We ran PBE on ScInGa₂O₆ (No. 146) and found that its minimum optical phonon frequency ω_min at the Γ point (imaginary modes negative) is 133.1 cm⁻¹, its average ε_∞ is 4.710, its directionally averaged long-wavelength refractive index is 2.170 and its extraordinary minus ordinary refractive index is -0.068.
When TaTiN₂ (No. 174) is calculated with PET-OMAD-S (machine-learned potential), the minimum optical phonon frequency ω_min at the Γ point (imaginary modes negative) is 167.2 cm⁻¹.
When InAlO₃ (No. 9) (-1.5% axial strain in the [010] direction) is calculated with PBE, the average electron effective mass is 0.39 mₑ.
When Mn₂FeNi (No. 99) (+3% axial strain in the [100] direction) is calculated with PBEsol (remark: doubtful), the calculated bandgap is 0.00 eV.
When BaTiO₂S (No. 6) is calculated with SevenNet-0 (machine-learned potential), the bulk modulus B is 64 GPa.
We ran LDA on alpha-PbF₂ (No. 62) and found that its m_h* (harmonic average over directions) is 1.602 mₑ.
We ran MS2 on GeS (R3m) (-2% biaxial strain in the (0001) plane) and found that its calculated minimum direct energy gap is 0.410 eV. In experiments on unstrained GeS (Pnma), the smallest direct gap is 1.6 eV (single crystal, room-temperature absorption).
We ran PBEsol on Pt₁₀Zn₃Sn₃ (No. 38) ((100)-plane biaxial strain: -2.4%) and found that its unit-cell edge length a is 8.327 Å, its b-axis lattice constant is 7.499 Å, its cell length c is 7.887 Å, its density ρ is 16.88 g/cm3, its average nearest-neighbor distance ⟨d_NN⟩ is 2.662 Å and its smallest first-neighbour distance of zinc is 2.618 Å.
When SnSi₃C₂Ge₂ (No. 35) (under an applied pressure of 7.5 GPa) is calculated with PBEsol, the electronic DOS in a window of about ±0.2 eV centered on the Fermi energy is 0.203 states/eV per atom.
When LaRhPb3 (I4mm) is calculated with PBEsol, the calculated bandgap is 0.00 eV.
We ran PET-OMAD-S (machine-learned potential) on Hf₂ZrO₆ (No. 71) (under an applied pressure of 6 GPa) and found that its cell volume per atom is 10.4 A^3/atom.
We ran PBE on CuAl₃ (No. 166) ((112̄0)-plane biaxial strain: +1.5%) and found that its calculated bandgap is 0.00 eV.
We ran PET-MAD-S 1.6 (machine-learned potential) on Ca₄ScNbSe₈ (No. 12) and found that its bulk modulus B is 49 GPa.
We ran PBEsol on Sc₂Sb₂SeSTe₄ (No. 44) and found that its cell volume per atom is 26.9 A^3/atom.
When ordered In₀.₅Al₀.₅Sb (No. 156) is calculated with r²SCAN, the m_h* (harmonic average over directions) is 0.144 mₑ, the shear modulus (VRH average) is 26.59 GPa, the polycrystalline Young's modulus (Hill) is 67.59 GPa, the elastic stiffness coefficient c11 is 87.67 GPa and the elastic stiffness coefficient c12 is 33.70 GPa.
When rock-salt BaO (Fm-3m) is calculated with GW (G₀W₀@PBE), the calculated minimum direct energy gap is 3.229 eV. Measurements on it find a smallest direct gap of 3.98 eV (NaCl type, single crystal, 2 K, direct gap at X point).
When LiAgB₂C₂ (No. 164) is calculated with SevenNet-l3i5 (machine-learned potential) (remark: doubtful: it relaxed to a cell whose proportions differ from the given one's by over 8%), the cell volume per atom is 9.2 A^3/atom.
We ran HSE06 on NbBi (I41md) (+1.6% biaxial strain in the (001) plane, other dimensions held) (remark: doubtful: the step to a band edge, which was taken from another method's bands, may not hold here) and found that its calculated bandgap is 0.00 eV.
We ran MACE-MPA-0 (machine-learned potential) on PbSrSn₂O₆ (No. 123) and found that its bulk modulus B is 141 GPa.
We ran PBE on Cr₂WMoN₄ (No. 156) ((0001)-plane biaxial strain: -3%) and found that its unit-cell edge length a is 2.715 Å, its cell length c is 11.06 Å, its density ρ is 10.34 g/cm3, its average nearest-neighbor distance ⟨d_NN⟩ is 2.064 Å, its smallest first-neighbour distance of tungsten is 2.104 Å and its longest center-to-vertex distance in the W coordination polyhedron is 2.108 Å.
We ran PBE on α-NaOH (Cmcm) (-1% uniaxial strain along [100]) and found that its cell volume per atom is 11.3 A^3/atom. In experiments on unstrained NaOH (P21/m), the volume is 10.98 Å³/atom (diffraction).
When Na₂MnGe₂O₆ (No. 43) is calculated with PBE+U, the unit-cell edge length a is 7.494 Å, the b-axis lattice constant is 22.22 Å and the cell length c is 8.000 Å.
When HfSeTe (No. 12) (-1.5% axial strain in the [010] direction) is calculated with PBE+D3(BJ), the cell volume per atom is 26.5 A^3/atom.
When CuSO₄ (No. 216) is calculated with MACE-MPA-0 (machine-learned potential) (remark: without LO-TO splitting), the ω_max(Γ) is 1014 cm⁻¹. Measurements on CuSO4 (Pnma) find a highest zone-centre phonon of 1195 cm⁻¹ (powder, Raman).